Computed values

GGA-PBE predicts that the (001) surface plane of WSBr in #216 (15.1 Å thick layer) has a theoretical band gap of 0.58 eV. AM05 predicts that TiCuAl2 in P4/mmm has a theoretical band gap of 0.00 eV. GGA-PBE gives the (100) surface plane of Pb3SSeTe in #107 (6.5 Å thick layer) a theoretical band gap of 0.44 eV. rVV10 predicts that a sheet of PbSnSe2Te in R3m (3 layers) has a theoretical band gap of 0.00 eV. GGA-PBE gives the (111) surface plane of copper (Cu) in #225 (6.3 Å thick layer) a theoretical band gap of 0.00 eV. Measurements on bulk Cu (Fm-3m) find a band gap of 0 eV (a metal, no gap). GGA-PBEsol gives ilmenite-type sodium metaniobate a theoretical band gap of 4.05 eV. Experiment gives NaNbO3 (Pbcm) a band gap of 3.48 eV. r²SCAN predicts that LiNbO3-type nickel titanium trioxide (remark: not the ground state) has a theoretical band gap of 2.00 eV. PBE+D3 predicts that the (001) surface plane of monoclinic AlGaO3 (5.5 Å thick layer) has a theoretical band gap of 2.11 eV. When AlGaO3 (alloy, R-3c) is measured, the band gap is 6.45 eV (film, XPS energy-loss onset).